{"compound": "monoclinic ordered In0.5Ga0.5Se", "space_group": "Cm", "system": "2D sheet, 3 layers", "method": "rVV10", "remark": "doubtful", "electron affinity (EA) [eV]": 4.45}
{"compound": "trigonal Zn3SSeTe", "space_group": "P3m1", "system": "(11-20) slab, 4.1 Å film", "method": "PBE", "calculated minimum direct energy gap [eV]": 2.525}
{"compound": "trigonal WSnS2Se2", "space_group": "P3m1", "method": "LDA", "DOS within ~0.4 eV of EF [states/eV per atom]": 0.250}
{"compound": "monoclinic ZrSnS2Se2", "space_group": "P2/m", "system": "2D sheet, 1 layer", "method": "r2SCAN+rVV10+SOC", "calculated minimum direct energy gap [eV]": 1.037}
{"compound": "monoclinic Ba2CaB2O6", "space_group": "C2/m", "method": "MACE-MPA-0 (machine-learned potential)", "cell volume per atom [Å³/atom]": 14.5, "experimental value": "volume = 13.76 Å³/atom (diffraction)"}
{"compound": "cubic ordered BeTe0.25Se0.75", "space_group": "P-43m", "method": "r²SCAN", "a-axis length [Å]": 5.296}
{"compound": "hexagonal MoSSe", "space_group": "P-6m2", "system": "Bi on the Mo site (BiMo) (next to 6 S), 1 in 8", "method": "r2SCAN+D3(BJ)", "calculated largest Eg near the Fermi energy [eV]": 0.296, "calculated energy of the lowest unoccupied state relative to the highest occupied state [eV]": 0.000, "experimental value": "MoSSe (P3m1): optical gap = 1.68 eV (film, 1 layer, photoluminescence)"}
{"compound": "trigonal ordered Sn0.25Si0.5Ge0.25", "space_group": "P3m1", "method": "PBEsol", "density [g/cm3]": 4.261, "avg. NN distance rNN [Å]": 2.461, "a-axis length [Å]": 4.067, "unit-cell edge length c [Å]": 6.734, "Si–neighbour distance averaged over the 4 closest atoms [Å]": 2.504, "Ge–neighbour distance averaged over the 4 closest atoms [Å]": 2.455}
{"compound": "Au3AgIn", "space_group": "P3m1", "system": "neutral Ag vacancy, 30-atom cell, from the pure elements", "method": "PET-OMAD-S (machine-learned potential)", "E_f [eV]": 0.73}
{"compound": "cubic Zr3SnC4", "space_group": "P-43m", "method": "PBE", "hole effective mass mh* harmonically averaged over directions [m_e]": 1.001, "mixing energy relative to ZrC and SnC in the F-43m structure [meV per atom]": 78.15, "Hill-averaged shear modulus GH [GPa]": 40.07, "Young's modulus E in the Hill approximation [GPa]": 109.3, "highest zone-center phonon frequency of the computed cell [cm⁻¹]": 665.9}
{"compound": "CsCl-type AuZn", "system": "In on the Au site (InAu), 6.25% In", "method": "r²SCAN", "a-axis length [Å]": 3.164, "mean dopant–neighbour distance over the 8 closest atoms [Å]": 2.850, "ΔV/V (per-atom volumes) [%]": 1.197}
{"compound": "tetragonal WGeSi", "space_group": "I4mm", "system": "(1 0 0) slab, 8.1 Å film", "method": "LDA", "remark": "doubtful: it includes the strain energy of another functional's geometry", "γ_surf [J/m^2]": 2.64}